DFT results

Crystal; Space group; Case; expt.; Method; Remark; Result
CaZnPb; -; (10-10) film, about 12 Å thick, with Hg for the outermost Zn; -; hybrid DFT (HSE06); -; DOS within ~0.2 eV of EF 0.407 states/eV per atom
MoTe₂; P6₃mc, #186; -; MoTe2 (P63/mmc): smallest direct gap 1.06 eV (roughly, as the A exciton's energy, at an unstated temperature, by spectroscopic ellipsometry, on exfoliated multilayer flakes); HISS; -; calculated direct band gap 1.469 eV
ordered PdPtSi₀.₂₅Ge₀.₇₅; I4mm, #107; -; -; DFT (r2SCAN); -; ΔHf -0.5 eV per atom
Mg₂AuSn; P4/mmm, #123; -; -; DFT (r2SCAN); -; cell volume per atom 21 Å³/atom
Hf4Zr2CO2; C2/m; -; -; DFT (PBEsol); -; "longitudinal sound velocity vl (polycrystalline) 5.019 km s⁻¹; S-wave velocity of the polycrystalline material 2.647 km s⁻¹; ΘD (elastic) 353.9 K"
ZnInF₅; C2/c, #15; Va_F⁰ (site 3 of 3), 28-atom cell; -; DFT (r2SCAN); -; "total spin moment ms of the cell 1 μ_B; largest local spin magnetic moment μ_spin 0.172 μ_B"
IrCo₂Ni₂Al₅; P4mm, #99; -; -; MS-B86bl; doubtful: it includes the strain energy of another functional's geometry; ΔHf -0.7 eV per atom
Zr2NiAu3Al2; P3m1; -; -; DFT (PBEsol); -; "DOS within ~0.4 eV of EF 0.483 states/eV per atom; G_VRH 62.20 GPa; VRH Young's modulus 164.6 GPa; elastic stiffness constant C11 238.0 GPa; elastic stiffness constant C12 123.3 GPa; elastic stiffness constant C13 100.5 GPa"
CsMgAgS₂; Cmme, #67; -; -; hybrid DFT (HSE06); -; ΔHf -1.1 eV per atom
ordered W₀.₂₅Mo₀.₇₅S₁.₇₅Te₀.₂₅; Pm, #6; -; -; optB88-vdW; -; "calculated largest Eg near the Fermi energy 0.609 eV; calculated gap between the highest occupied and lowest unoccupied levels 0.609 eV"
(100) Ti₂RuNiGe₂ surface; Pmn2₁, #31; 3.8 Å film; -; HSE03; -; calculated energy gap 0.0 eV
SrCa₂Mg₉; R3̄m, #166; Sr_Mg⁰ (site 2 of 3), 48-atom cell, from the pure elements; -; SG4; doubtful: it includes the strain energy of another functional's geometry; E_form 0.6 eV